PdCo₈ (I4/mmm, no. 139) ((001) biaxial strain, ε∥ = +3%, ε⊥ = 0) was studied in r²SCAN (remark: without LO-TO splitting), where its ω_max(Γ) equals 236 1/cm.
Within GGA-PBEsol, RbK₂LaCl₆ (R3, no. 146) (under uniaxial strain of +1.5% in the [0001] direction) (remark: without LO-TO splitting) is found to have an ω_max(Γ) of 242 1/cm.
ordered Al₀.₅Ga₁.₅Te₃ (P1, no. 1) was studied in PET-OMAD-S (machine-learned potential) (remark: without LO-TO splitting), where its ω_max(Γ) equals 336 1/cm.
Ca₂Rh₃Cu (R-3m, no. 166) was studied in GGA-PBEsol (remark: without LO-TO splitting), where its ω_max(Γ) equals 266 1/cm.
Ti2Cu2InGa (P-6m2) was studied in GGA-PBEsol (remark: without LO-TO splitting), where its ω_max(Γ) equals 268 1/cm.
Hf₃NbAl₂ (P-3m1, no. 164) was studied in GGA-PBEsol (remark: without LO-TO splitting), where its ω_max(Γ) equals 315 1/cm.
ZrGeO₄ (Cmmm, no. 65) was studied in r²SCAN (remark: without LO-TO splitting), where its ω_max(Γ) equals 806 1/cm. In experiments on ZrGeO4 (I41/a), the highest zone-centre phonon is 802 cm⁻¹ (powder, Raman spectroscopy).
Within HSE06+D3, Li2ZrCl6 (R-3) (remark: without LO-TO splitting) is found to have an ω_max(Γ) of 353 1/cm.
Within GGA-PBEsol, Ni₄Ag (R-3m, no. 166) (remark: without LO-TO splitting) is found to have an ω_max(Γ) of 295 1/cm.
SrCaAuP (F-43m, no. 216) was studied in PET-OMAD-S (machine-learned potential) (remark: without LO-TO splitting), where its ω_max(Γ) equals 169 1/cm.
Within MEAM (force field), MoPt3 (Pmmn) (+0.8% biaxial strain in the (100) plane) (remark: without LO-TO splitting) is found to have an ω_max(Γ) of 230 1/cm.
Sc₂YAl₂N₅ (R3m, no. 160) was studied in HSE06 (remark: without LO-TO splitting), where its ω_max(Γ) equals 737 1/cm.
Within HSE06, WCo₃Al₂ (P4/mmm, no. 123) (-1.5% (001) biaxial strain) (remark: without LO-TO splitting) is found to have an ω_max(Γ) of 434 1/cm.
Within r²SCAN, ErPdSb (F-43m) (remark: without LO-TO splitting) is found to have an ω_max(Γ) of 145 1/cm.
SrAuCuSi₂ (I-4m2, no. 119) (under uniaxial strain of +1.6% in the [001] direction) was studied in PET-OMAD-S (machine-learned potential) (remark: without LO-TO splitting), where its ω_max(Γ) equals 348 1/cm.
Zr₈In (I4/mmm, no. 139) (with the lattice vectors of Ti₈In) was studied in GGA-PBEsol (remark: without LO-TO splitting), where its ω_max(Γ) equals 256 1/cm.
Within GFN1-xTB (tight binding), B₃GaP₄ (P3m1, no. 156) (remark: without LO-TO splitting) is found to have an ω_max(Γ) of 729 1/cm.
CdI2-type VI₂ (under uniaxial strain of +3% in the [1-100] direction) was studied in rVV10 (remark: without LO-TO splitting), where its ω_max(Γ) equals 188 1/cm.
F (R-3m) (at 1 GPa) was studied in LDA (remark: without LO-TO splitting), where its ω_max(Γ) equals 987 1/cm.
Within r²SCAN, SnGe₂SiO₈ (Immm, no. 71) (remark: without LO-TO splitting) is found to have an ω_max(Γ) of 887 1/cm.
NbW₃Al₄ (Pm, no. 6) (with the lattice vectors of Ti₃NbAl₄) was studied in r²SCAN (remark: without LO-TO splitting), where its ω_max(Γ) equals 378 1/cm.
Within LDA, Al2PAsO8 (Cmmm) (+3.6% shear strain between [001] and [100]) (remark: without LO-TO splitting) is found to have an ω_max(Γ) of 881 1/cm.
MgRhZn (Amm2, no. 38) (+1% (100) biaxial strain) was studied in GGA-PBEsol (remark: without LO-TO splitting), where its ω_max(Γ) equals 332 1/cm.
SnGe5 (P3m1) was studied in LDA (remark: without LO-TO splitting), where its ω_max(Γ) equals 281 1/cm.